Calculated properties

Si3C2Ge (Imm2) by r2SCAN => a 3.239 angstrom, length of lattice vector b 10.12 angstrom, lattice parameter c 4.806 angstrom, mass per unit volume 3.815 g cm⁻³, mean distance to the closest neighbouring atom 1.984 angstrom, minimum first-shell coordination distance d_min of Si 1.917 angstrom
TiSeTe, freestanding sheet by r2SCAN (remark: doubtful) => VBM depth below vacuum 5.4 eV
NbW₂Mo₂ (Fmmm, No. 69), uniaxial [100] strain of +1% by PET-MAD-S 1.6 (machine-learned potential) => ΔE vs. the undeformed cell 1.221 meV/atom, σ (uniaxial, tension positive) 2.398 GPa
SrPbTiSnO₆ (P4₂/mmc, No. 131) by MACE-MPA-0 (machine-learned potential) => B0 156 GPa
Au₄Al₅Zn₃ (P4̄2m, No. 111) by r2SCAN+SOC (remark: doubtful: it includes the strain energy of another functional's geometry) => heat of formation -0.4 eV atom⁻¹
Li2H2SeO5 (P21), -0.8% uniaxial strain along [001] by PBEsol => d_max from H to its first coordination shell 0.995 angstrom, average transverse strain 0.222 %
ordered Sn₀.₂₅Si₀.₇₅ (Pmma, No. 51), constrained to the GeSi₃ lattice by SCAN => average DOS within approximately ±0.2 eV of the Fermi level 0.107 states/eV per atom
tetrairon nitride (P4̄3m, No. 215) by MACE-MPA-0 (machine-learned potential) => mean atomic volume 11 Å³/atom [experimental value: volume 10.89 Å³/atom (diffraction)]